Calculations on Si₅C₂Sn₃ (Cm, #8) with SevenNet-0 (machine-learned potential) yield a heat of formation of 0.31 eV/atom.

With DFT-HSE06, we obtain for BaHfS3 (R-3) a theoretical Eg of 3.51 eV.

Calculations on Ba₂Pd₂TeSeO₁₂ (C2, #5) with DFT-HSE06 yield a density of 5.592 g/cm3, an average nearest-neighbor distance of 1.960 angstrom, a unit cell dimension a of 12.71 angstrom, a b of 8.860 angstrom, a cell length c of 5.104 angstrom and a conventional-cell β of 113.7 °.

With DFT-PBEsol, we obtain for TiHfCN (P4/mmm) an elastic constant C13 of 107.2 GPa, an elastic constant C33 of 569.1 GPa, an elastic constant C44 of 173.6 GPa, a Poisson's ratio from the Hill-averaged bulk and shear moduli of 0.206, a polycrystalline longitudinal elastic wave velocity vl of 7.487 km/s and a speed of sound (shear waves, polycrystal) of 4.557 km/s. Experimentally, TiHfCN (alloy, Fm-3m) has a Poisson's ratio of 0.21 (sound velocity).

Calculations on MnI₃ (P6₃/mcm, #193) with rMS-RPBEl yield a total magnetic moment per atom of 1.00 μ_B/atom.

Calculations on OsNi₄ (Immm, #71) with vdW-DF2 yield a theoretical Eg of 0.00 eV.

Calculations on Cu₄Al (I4/m, #87) with EAM (force field) yield an atomic volume of 12.9 Å³ per atom.

With DFT (LDA), we obtain for Mg₂SnSiN₄ (I4̄2m, #121) (-0.5% uniaxial strain along [001]) a theoretical Eg of 1.43 eV.

Calculations on akimotoite (MgSiO₃) with DFT-r2SCAN yield a theoretical Eg of 7.11 eV. Experiment gives MgSiO3 (enstatite, Pbca) a band gap of 8.8 eV (300 K, normal-incidence specular reflectance).

Calculations on MgHgPb₂As₄ (I4̄, #82) (+0.5% biaxial strain in the (001) plane) with DFT-r2SCAN yield a unit cell dimension a of 6.225 angstrom, a cell length c of 12.30 angstrom, a density of 6.544 g/cm3, an average nearest-neighbor distance of 2.656 angstrom, a distance from arsenic to the closest atom in its first coordination shell of 2.626 angstrom and a distance from arsenic to the furthest atom in its first coordination sphere of 2.726 angstrom.

With vdW-DF2, we obtain for FeIn₂S₄ (I4̄, #82) (-1.5% biaxial strain in the (110) plane) a density of states within about 0.2 eV of the Fermi energy of 0.517 states/eV per atom, an electron spin polarization in an energy window around EF of -99.98 % and a maximum local spin moment of 3.202 μB.

Calculations on C₅H₄F₂OS₂ (C2/c, #15) with SevenNet-0+D3(BJ) (machine-learned potential) yield an incompressibility of 11 GPa.

With DFT-PBEsol, we obtain for GdTaO4 (I41/a) a unit cell dimension a of 5.223 angstrom, a cell length c of 11.00 angstrom, a density of 8.903 g/cm3 and an average nearest-neighbor distance of 1.959 angstrom.

Calculations on Nb3B4 (Immm) (+2.4% biaxial strain in the (010) plane) with DFT-r2SCAN yield a unit cell dimension a of 3.220 angstrom, a b of 3.253 angstrom, a cell length c of 14.43 angstrom, a density of 7.075 g/cm3, an average nearest-neighbor distance of 2.099 angstrom and a distance from niobium to the closest atom in its first coordination shell of 2.383 angstrom. As measured, Nb3B4 (Immm) has a = 3.137, b = 3.305, c = 14.82 Å (diffraction, on the paper's own axes). As measured, unstrained Nb3B4 (D7b, orthorhombic, Immm) has a density of 7.33 g/cm³.

Calculations on Nb₂Co₃Cu (R3̄m, #166) with SevenNet-0 (machine-learned potential) yield an elastic constant C44 of 43.87 GPa, a Poisson's ratio from the Hill-averaged bulk and shear moduli of 0.379, a polycrystalline longitudinal elastic wave velocity vl of 5.572 km/s, a speed of sound (shear waves, polycrystal) of 2.460 km/s and a Debye temperature from elastic wave velocities of 352.0 K.

With BLYP, we obtain for Ag₄CuNiSn₂ (Pm, #6) (-1% uniaxial strain along [100]) (remark: doubtful: it relaxed to a cell whose proportions differ from the given one's by over 8%) an atomic volume of 19.3 Å³ per atom.